formula	space group	system	observed	functional	remark	formation energy from the elements [eV/atom]
1T-TiSe$_{2}$	-	2D sheet, 1 layer	-	rSCAN	doubtful: it includes the strain energy of another functional's geometry	-1.27
Ge4 Se3 Te1	No. 160	-	-	PET-OMAD-S (machine-learned potential)	-	-0.19
Li3 Na1 Se4 Ti1	No. 215	-	-	PBEsol	-	-1.16
S1 Se1 Zn2	No. 160	-	-	PET-OMat-S+D3(BJ) (machine-learned potential)	-	-0.75
Ge2 S2 Sc2 Se3	No. 164	-	-	PET-OMat-S (machine-learned potential)	doubtful: it includes the strain energy of another functional's geometry	-1.01
Al4Ga2As3I3	Cm	-	-	PET-OMat-S (machine-learned potential)	doubtful: it includes the strain energy of another functional's geometry	-0.20
CdZnW2O8	P2	-	-	PBEsol	-	-1.94
O2 Si1	No. 82	-	O2 Si1 (alpha, P3121): formation enthalpy -910.94 kJ/mol (298 K)	PBE	-	-2.69
Co2ZrSi2	I4/mmm	-	-	PBE	-	-0.79
Br1 Cl3 Ga2 Ni2 S4	-	2D sheet	-	r²SCAN	-	-0.71
O4 Ru1 Ti1	No. 113	-	-	AM05	doubtful: it includes the strain energy of another functional's geometry	-1.96
C2 Ge1 O8 Si1	No. 1	-	-	PBEsol	-	-1.60
thortveitite-type In$_{2}$Ge$_{2}$O$_{7}$	No. 12	-	-	PBEsol	-	-1.68
Ta2VSi6	C222	-	-	PBE	-	-0.46
As3 Ga5 In1 Sb3	No. 8	-	-	LDA	doubtful: it includes the strain energy of another functional's geometry	-0.17
anti-rutile Ti$_{2}$N	-	-	formation enthalpy -397.4 kJ/mol (handbook value quoted as experimental)	PBEsol	-	-1.49
Ge1 Si1 Sn1	No. 12	-	-	r2SCAN+D3(BJ)	doubtful: it includes the strain energy of another functional's geometry	0.08
Ir1 Pt1 Si2	No. 11	-	-	PBEsol	-	-0.80
SrEuSi2Ge2	Imm2	-	-	PBEsol	-	-0.53
Cd3 Se1 Te2	No. 8	-	-	PBE	-	-0.50
Cl6 Cs2 Ir1	No. 225	-	-	PET-OMat-S (machine-learned potential)	-	-1.42
TaWN2	P-6m2	-	-	PET-MAD-S 1.6 (machine-learned potential)	-	-0.72
RuNiAl6	P-6m2	-	-	PET-OMat-S (machine-learned potential)	-	-0.43
C3 N5 Zr8	No. 35	-	-	PET-OMAD-S (machine-learned potential)	-	-1.64
Nb1 S2 Se2 Sn1	No. 10	-	-	LDA	doubtful: it includes the strain energy of another functional's geometry	-0.65
NaHg	Cmcm	-	formation enthalpy -46.02 kJ/mol (291 K, thermochemical data quoted from Bichowsky and Rossini)	LDA	doubtful: it includes the strain energy of another functional's geometry	-0.23
Mo1 Te4 W1	No. 6	-	-	PBE+D3(BJ)	-	-0.16
Ag1 Cs2 F6 Y1	No. 225	-	-	rev-vdW-DF2	doubtful: it includes the strain energy of another functional's geometry	-3.07
In6 S1 Se3 Te2	No. 8	2D sheet, 1 layer	-	PET-OMat-S (machine-learned potential)	doubtful: it includes the strain energy of another functional's geometry	-0.46
TaIrTe4	Pmn21	-	-	PET-OMAD-S+D3(BJ) (machine-learned potential)	-	-0.31
monoclinic HfO2	P21/c	-	formation enthalpy -1113 kJ/mol (monoclinic, 298 K)	r²SCAN	-	-3.80
spinel Ge$_{3}$N$_{4}$	-	-	Ge3N4 (phase not stated): formation enthalpy -65.27 kJ/mol, or -0.09664 eV/atom (298 K)	PET-OMAD-S (machine-learned potential)	-	-0.15